First-principles data

1. Al₄Si₂C₅ (P2₁/c, monoclinic): derived from HSE06, and from the study of doping limits (r2SCAN, against HSE06's band edges) separation of the n-type and p-type Fermi-level pinning energies 0.95 eV
2. Ga₂Ge₂S₅ (Pna2₁, orthorhombic), (010) surface plane: r²SCAN γ_surf 0.35 J m⁻²
3. Zn2(NH2)F3 (Cmcm): derived from HSE06, and from the study of self-trapping (r2SCAN+rVV10, with the carrier's self-interaction removed), with any spin-orbit correction computed separation of the self-trapped hole level from the CBM (any SOC correction included in the gap) 2.77 eV
4. CoRuGa2 (Fm-3m), (110) surface: learned potential, on a structure that it relaxed and DFT didn't MLIP adsorption energy of H (MLIP-relaxed structure, no DFT relaxation) -0.37 eV
5. Cu₂Cd₂Zn₅GeS₁₀ (Pmm2, orthorhombic): r²SCAN electronic contribution to the dielectric constant from r2SCAN 7.99
6. BeV₂O₆ (C2/c, monoclinic): r2SCAN+U atomic volume 15.1 Å³/atom
7. CaMg₅Ni₂O₈ (I4/mmm, tetragonal): r2SCAN+U+rVV10, without spin-orbit coupling, at 300 K DOS effective mass of electrons mde 3.08 m_e, hole DOS mass 4.26 m_e
8. (H₃O)UO₂(HSeO₃)(SeO₄) (P2₁/c, monoclinic): r2SCAN+D4 atomic volume 12.7 Å³/atom
9. BeCdGe₂As₄ (Pc, monoclinic): r²SCAN computed band gap 0.67 eV
10. AgRhS₂ (P6₃/mmc, hexagonal): r2SCAN+rVV10 net magnetic moment μ 0.00 μ_B/atom
11. WAs2O7 (P21/c): r2SCAN+U atomic volume 16.5 Å³/atom
12. hexagonal barium aluminate (P6₃, hexagonal): r²SCAN net magnetic moment μ 0.00 μ_B/atom
13. BeAu₂O₃(OH)F (Cmcm, orthorhombic): r2SCAN+rVV10 mass per unit volume 7.35 g/cm^3, energy relative to the most stable decomposition products 43 meV atom⁻¹, energy of cohesion 4.07 eV per atom
14. LiIn₂Ga₂As₃Se₂ (I4̄m2, tetragonal): r2SCAN+rVV10 shear modulus 26 GPa, Young modulus 67 GPa
15. manganese mononitride (P4/mmm, tetragonal): r²SCAN bulk modulus B 128 GPa; vs experimental value: MnN (I4/mmm): bulk modulus = 173 GPa (powder, X-ray diffraction in a diamond anvil cell)
16. LiCaLaTeO6 (Pc), (011) surface: r²SCAN γ_surf 0.86 J m⁻²
17. Sc₂SiAs (Cmcm, orthorhombic), (010) surface plane: r2SCAN+rVV10 γ_surf 0.98 J m⁻²
18. Mg₃In₂Sn₃As₈ (P4̄2m, tetragonal), (211) surface plane: r2SCAN+rVV10 γ_surf 0.76 J m⁻²
19. Cd₂Zn₂Te₃Se (C2, monoclinic), (111̄) surface plane: r2SCAN+rVV10 electron affinity at the semilocal level 4.08 eV, ionisation potential from a semi-local functional 5.48 eV
20. CoThO₃ (Pnma, orthorhombic): r2SCAN+U mass per unit volume 9.06 g/cm^3, energy relative to the most stable decomposition products 99 meV atom⁻¹
21. CaMgCd₂Te₄ (I4̄, tetragonal), interstitial H: r²SCAN binding energy of a single interstitial H atom -1.73 eV, relaxation volume Ω_rel of an interstitial hydrogen atom 1.9 Å³, Δμ_tot of the cell upon incorporation of a single H atom 1 μB
22. Li₂BaMg₆Ti₆O₂₀ (R3̄, rhombohedral), neutral O vacancy, O-rich growth conditions: r2SCAN+U formation enthalpy 5.86 eV
23. InSeBr (R3m): G0W0 from r2SCAN (with r2SCAN's spin-orbit coupling added) computed direct QP gap (G₀W₀+SOC) 2.84 eV, computed G₀W₀+SOC gap difference Eg(direct) − Eg(fundamental) 0.19 eV
24. NaPt8 (C2/m): r²SCAN shear modulus 72 GPa, Young modulus 195 GPa
25. Co2Ge (Pnma): r²SCAN bulk modulus B 201 GPa
26. TiAl₂Ge (I4/mmm, tetragonal): r²SCAN mass per unit volume 4.68 g/cm^3, energy relative to the most stable decomposition products 86 meV atom⁻¹, energy of cohesion 4.26 eV per atom, density of states at the Fermi energy 0.49 per eV per atom
27. B₂SeS (R3m, rhombohedral), gap: HSE06, wavelength: 589, thickness: 500: an independent-particle absorption spectrum (r2SCAN, shifted to HSE06's gap) computed energy of the absorption threshold above the fundamental gap 1.45 eV, refractive index at a wavelength of 589 nm 2.61, 589 nm birefringence 0.453
28. Ca₂Ir (Fd3̄m, cubic): r2SCAN+rVV10 atomic volume 31.8 Å³/atom
29. Ge₅V₆O₂₅ (R3̄, rhombohedral): r²SCAN mass per unit volume 3.16 g/cm^3, energy relative to the most stable decomposition products 37 meV atom⁻¹, energy of cohesion 5.46 eV per atom
30. Ca₂CuAlO₃S (P4/nmm, tetragonal), gap: HSE06, wavelength: 589, thickness: 500: r2SCAN with independent particles and HSE06's gap polarization-dependent absorption edge shift 1.01 eV, linear absorption coefficient at a wavelength of 589 nm 0.00 per μm, maximum theoretical power conversion efficiency (PCE) of a solar absorber layer 500 nm thick 2.3 %, IPA optical dielectric constant 4.56, Vd 20.0
31. RuO2 (I-42d): r²SCAN atomic volume 15.2 Å³/atom; vs experimental value: RuO2 (P42/mnm): volume = 10.46 Å³/atom (diffraction)
32. Na2SrGeSb2(PO4)6 (C2/c): a learned potential, on slabs that it relaxed and DFT didn't ⟨γ⟩_Wulff (MLIP-relaxed slabs, not DFT-relaxed) 0.81 J m⁻², Wulff area fraction of the main facet family from slabs relaxed with a machine-learning potential but not with DFT 40 %, Wulff shape flatness (MLIP-relaxed slabs, no DFT relaxation) 1.99, Wulff shape elongation (MLIP-relaxed slabs, no DFT relaxation) 1.21, sphericity Ψ of the Wulff construction from slabs optimized with a machine-learned interatomic potential and not with DFT 0.80